Computed values

Calculations on monoclinic La2AlGe2 (20-1) [C2/c] with RPBE yield a DFT (RPBE) adsorption energy for H* of -0.26 eV, a ΔE_ads(NH2) at the RPBE level of -0.62 eV and a H adsorption energy minus NH2 adsorption energy (RPBE) of 0.36 eV.

With r²SCAN+rVV10, we obtain for the (001) surface of MgBeSn2P4 [I-4] (remark: may be polar) a surface energy of 1.09 J/m^2.

Calculations on monoclinic LuBi24Ga7O48 [Cm] with r²SCANh yield a magnetization M of 0.00 μB per atom.

Calculations on cubic ordered Mg0.75Zn0.25Se [P-43m] with HSE06 hybrid DFT yield a computed E_g^dir of 3.20 eV and a computed band gap in the presence of spin-orbit coupling of 3.07 eV.

With r2SCAN meta-GGA, we obtain for orthorhombic NbMo (101) [Cmmm] a surface energy of 2.91 J/m^2.

Calculations on BiTaO4 [P-1] with r²SCAN+rVV10 yield an average volume per atom of 13.4 Å³ per atom. In the lab, BiTaO4 (Pnna) shows a volume of 13.72 Å³/atom (diffraction).

Calculations on monoclinic Zr6Nb6C11 [C2/m] with r2SCAN meta-GGA yield a modulus of elasticity in shear of 169 GPa and a tensile modulus of 411 GPa.

With HSE06 hybrid DFT, we obtain for trigonal CdPt2Se3 [P-3m1] a computed bandgap of 0.00 eV.

With r2SCAN meta-GGA, we obtain for tetragonal Hf5Re4Cu [P4/mmm] a modulus of elasticity in shear of 75 GPa and a tensile modulus of 198 GPa.

Calculations on orthorhombic AgInS2 [Pna21] with HSE06 hybrid DFT yield a computed E_g^dir of 1.61 eV. As measured, AgInS2 (Pna21) has a band gap of 1.98 eV (300 K, polarized electroreflectance).

Calculations on monoclinic LaCu6 [P21/c] with r2SCAN meta-GGA yield a magnetization M of 0.00 μB per atom.

With r2SCAN meta-GGA, we obtain for Mg8FeIr7F48 [R-3] an E_f of -2.54 eV per atom.

Calculations on Hg2BeTe3 [Cc] with HSE06 hybrid DFT yield a computed E_g^dir of 1.10 eV.

Calculations on orthorhombic Hf4Ni3Rh [Pmm2] with r2SCAN meta-GGA yield an E_f of -0.60 eV per atom.

Calculations on tetragonal Pd7InSi2 [I4/mmm] (compare: mixture) with RPBE yield a volume V from the Hammer–Hansen–Nørskov functional (RPBE) of 16.35 Å³ per atom and an E_form (GGA-RPBE) of -0.593 eV per atom.

Calculations on orthorhombic Rh16W7O42(SO6) [Fmmm] with HSE06 hybrid DFT yield a computed bandgap of 1.23 eV.

With r²SCAN+rVV10, we obtain for orthorhombic BaY2S4 (100) [Pnma] a surface energy of 0.79 J/m^2.

Calculations on monoclinic YAl3N4 [Cm] with r2SCAN meta-GGA yield an average volume per atom of 12.2 Å³ per atom.

Calculations on the (013) surface of In2WO6 [P212121] with r2SCAN meta-GGA yield a surface energy of 1.24 J/m^2.

Calculations on orthorhombic CeNi3In6 [Pmmn] with r2SCAN meta-GGA (remark: the magnetic order is undecided) yield a magnetization M of 0.00 μB per atom.

Calculations on RbYSe2 [R-3m] with r²SCAN+rVV10 yield an average volume per atom of 30.1 Å³ per atom.

With r2SCAN meta-GGA, we obtain for monoclinic Mg2C3 [C2/m] a bulk modulus K of 117 GPa. As measured, it has a bulk modulus of 103 GPa (β, monoclinic).

Calculations on tetragonal TiCd8Sn4Ge3P16 [I-4] with r²SCANh yield an E_f of -0.21 eV per atom.

With RPBE, we obtain for the (02-21) surface of Ti7Sn4 [R-3m] (slab: large) a DFT (RPBE) adsorption energy for H* of -1.12 eV, a DFT (RPBE) adsorption energy for O* of -3.06 eV and a DFT-RPBE ΔΔE_ads(H − O) of 1.93 eV.

Calculations on monoclinic AsTeSe4 [C2/m] with optB86b-vdW yield an exfoliation energy of 26.7 meV Å⁻².

With r2SCAN meta-GGA, we obtain for orthorhombic K2ZnSe2 [Ibam] an ε_∞ (r2SCAN) of 3.96.

Calculations on orthorhombic TiSnO4 [P21212] with HSE06 hybrid DFT yield a computed bandgap of 4.16 eV.

Calculations on triclinic Ag18Bi5RhSe18 [P1] with HSEsol yield a magnetization M of 0.00 μB per atom.

With r²SCAN+U+rVV10, we obtain for LaBi3Ni4O12 [P1] a bulk modulus K of 146 GPa.

Calculations on tetragonal LiBa2Sr [P4mm] with r2SCAN meta-GGA yield an average volume per atom of 53.0 Å³ per atom.

Calculations on B4 MgS (without spin polarization) with HSE06+D3 yield an average volume per atom of 21.8 Å³ per atom. Measurements on MgS (Fm-3m) find a volume of 17.61 Å³/atom (diffraction).

Calculations on monoclinic BaRh3Sb2 (11-3) [C2/m] with r2SCAN meta-GGA yield an electron work function of 3.54 eV.